Computed values

PBEsol+SOC predicts that KFeO3 in Pm-3m (spins parallel) has a magnetic moment of 0.8 Bohr magnetons per atom.
DFT-LDA gives tetragonal Y5NiSe4 in I4/m (+1.6% (001) biaxial strain) an electronic DOS in a window of about ±0.2 eV centered on the Fermi energy of 0.744 states/eV per atom.
r²SCAN predicts that monoclinic NiCo2CuSn4 in C2/m (in the NiAu2CuSn4 lattice) has an electronic DOS in a window of about ±0.2 eV centered on the Fermi energy of 0.707 states/eV per atom.
LAK gives monoclinic InAl2AsSb2 in Cm (remark: doubtful: it includes the strain energy of another functional's geometry) an E_f of -0.3 eV atom⁻¹.
r²SCAN predicts that orthorhombic Lu2Pt in Pnma has a volume of 23 A^3/atom.
HSE predicts that a two-dimensional structure of ordered SnSe0.75Te0.25 has a theoretical energy band gap of 1.0 eV.
GW (G0W0 from HSE06) predicts that tetragonal silver iron sulfide in I-4 has a theoretical energy band gap of 2.3 eV. In experiments on AgFeS2 (I-42d), the band gap is 0.88 eV (nanostructure, optical measurements on nanowire ensembles).
rev-vdW-DF2 predicts that orthorhombic Al2GaPAs2 in Imm2 (applied [100]–[001] shear of +2.25%) (remark: doubtful) has an electron band mass of 0.21 m_e.
MS-PBEl gives tetragonal Ta3Nb2Rh in P4/mmm an electronic DOS in a window of about ±0.2 eV centered on the Fermi energy of 0.810 states/eV per atom.
DFT-LDA predicts that cubic silicon tetrachloride in I-43m (1.5 GPa) has an electron band mass of 3.07 m_e.
GGA-PBEsol predicts that Co3Ga in Cmcm (spins ferromagnetic) has a magnetic moment of 0.8 Bohr magnetons per atom.
HSE predicts that CsTlMnCl4Br2 in I-4m2 has an E_f of -1.2 eV atom⁻¹.